Simulation summary

skutterudite Pt4LaGe12
functional: r²SCAN
lattice parameter along the a axis: 8.659 Å
expt.: a = 8.623 Å

polar orthorhombic (Pca21) Hf0.5Zr0.5O2 with Mg on 3.12% of the cation sites and compensating vacancies on 1.56% of the O sites, (111) film at -1% biaxial strain, one quasi-random Zr16Hf15MgO63 cell
functional: GGA-PBEsol
remark: not checked against measurements
unit-cell edge length a: 5.212 Å
cell length b: 5.024 Å
lattice constant c: 5.050 Å

boron-doped wurtzite GaN (8.33% of cation sites), cell and ions relaxed to zero stress, single Ga44B4N48 SQS cell
functional: LDA
remark: not checked against measurements
unit-cell edge length a: 3.101 Å
lattice constant c: 5.059 Å

L21 SnCuRh2
functional: RPBE
lattice parameter along the a axis: 6.263 Å
expt.: a = 6.146 Å (diffraction)

anatase TiO2 with 2 Al for Ti and 1 O vacancy in 8 formula units, lowest arrangement found, (101) film at -2% biaxial strain, space group P-1, the ideal anatase cell's axes
functional: r2SCAN+rVV10
remark: not checked against measurements; the anatase cell is partly reconstructed; functionals give different space groups; for one orientation of the dopants
unit-cell edge length a: 3.413 Å
unit-cell dimension b: 3.550 Å
lattice parameter c: 10.460 Å
V/Z: 30.87 Å³
maximum lattice angle deviation from 90°: 12.7 deg

polar orthorhombic (Pca21) HfO2, (011) film, biaxial in-plane strain of +3%
functional: GGA-PBEsol
remark: not checked against measurements
unit-cell edge length a: 5.385 Å
cell length b: 5.030 Å
lattice constant c: 5.073 Å

zinc blende AlN doped with 16.7% Sc on the cation sites, cell and ions relaxed to zero stress, single Al40Sc8N48 SQS cell
functional: r²SCAN
unit-cell edge length a: 4.454 Å

180° domain wall on the (21-30) plane in wurtzite Al0.250Ga0.750N, IDB* inversion domain boundary, kinks every 2½ unit cells, wall step by motion of these kinks, one realization of random disorder on 216 sites
functional: r2SCAN+rVV10
single-domain lattice parameter a: 3.157 Å
lattice parameter c of a single domain: 5.130 Å

layered hexagonal GaN constrained to remain unbuckled with Sc/(total cations) = 16.7% and the dopants filling entire cation rows along the c direction, variable-cell relaxation to zero stress, Ga40Sc8N48 supercell
functional: LDA
unit-cell edge length a: 3.354 Å
lattice constant c: 4.554 Å

(010)-oriented 180° domain boundary in polar orthorhombic Hf0.875Zr0.125O2, space group Pca2_1, wall type with switched tetragonal distortion and zero relative shift of the polar layers, equivalent locally to Pbca, one random distribution of the cations, 168 sites in the model
functional: r2SCAN+rVV10
single-domain lattice parameter a: 5.236 Å
lattice constant b (of a single domain): 5.023 Å
lattice parameter c of a single domain: 5.048 Å

polar orthorhombic (Pca21) HfO2 with Y on 6.25% of the cation sites and compensating vacancies on 1.56% of the O sites, (001) film at +3% biaxial strain, one quasi-random Hf30Y2O63 cell
functional: LDA
remark: not checked against measurements
unit-cell edge length a: 5.350 Å
cell length b: 5.142 Å
lattice constant c: 4.933 Å

Mg/Zr co-doped rocksalt GaN with 25% Mg and 25% Zr on the cation sites, cell and ions relaxed to zero stress, single Ga24Mg12Zr12N48 SQS cell
functional: r2SCAN+rVV10
remark: not checked against measurements
unit-cell edge length a: 4.366 Å

AlN:Gd (16.7 cat%), layered hexagonal structure with the layers fixed flat, +3% biaxial strain relative to the wurtzite phase's (0001) plane, one Al40Gd8N48 SQS cell
functional: LDA
remark: not checked against measurements
unit-cell edge length a: 3.304 Å
lattice constant c: 4.482 Å

AlN:B (8.33 cat%), layered hexagonal structure with the layers fixed flat, -3% biaxial strain relative to the wurtzite phase's (0001) plane, one Al44B4N48 SQS cell
functional: r2SCAN+rVV10
remark: not checked against measurements
unit-cell edge length a: 2.969 Å
lattice constant c: 5.001 Å

h-BN-like bulk GaN (layers kept flat) with 12.5% of the cations replaced by Mg and 4.17% of the N atoms removed for charge compensation, cell and ions relaxed to zero stress, single Ga42Mg6N46 SQS cell
functional: LDA
remark: not checked against measurements
unit-cell edge length a: 3.328 Å
lattice constant c: 4.561 Å

zinc blende AlN with La on 16.7% of the cation sites, stress-free, one quasi-random Al40La8N48 cell
functional: r2SCAN+rVV10
remark: not checked against measurements
unit-cell edge length a: 4.556 Å